[PBE] ordered Cd₀.₂₅Zn₀.₇₅O [P3m1]: calculated band gap = 0.20 eV [experimental value: Cd0.25Zn0.75O (alloy, P63mc): band gap = 2.46 eV (film, near-band-edge luminescence)]
[LDA] SnO₂, isolated sheet, same cell size and shape as PtO₂: ionization potential = 8.90 eV
[GFN1-xTB (tight binding)] Hf₂Ti₅N₇ [C2/m], C2/m configuration, 43% heteroatomic pairs: energy relative to the C2/m order with 52% unlike pairs = 51.50 meV/atom
[PBE] MoSSe, isolated sheet: lowest optical phonon at the zone centre (negative if imaginary) = 128.5 cm⁻¹
[PBE] ZrVSi₂ [R3̄m], same cell size and shape as ZrTaSi₂: mean distance to the nearest neighbour = 2.582 Å, mean distance from the V site to its 6 nearest neighbours = 2.526 Å
[rSCAN] wurtzite BeTe (remark: doubtful: it includes the strain energy of another functional's geometry): energy of formation = -0.48 eV per atom
[r²SCAN] WReS4, sheet: work function = 4.45 eV
[PBE0@PBE] cubic BaZrO3 [Pm-3m]: calculated band gap = 5.80 eV [experimental value: band gap = 5.0 eV (perovskite, powder, optical spectroscopy)]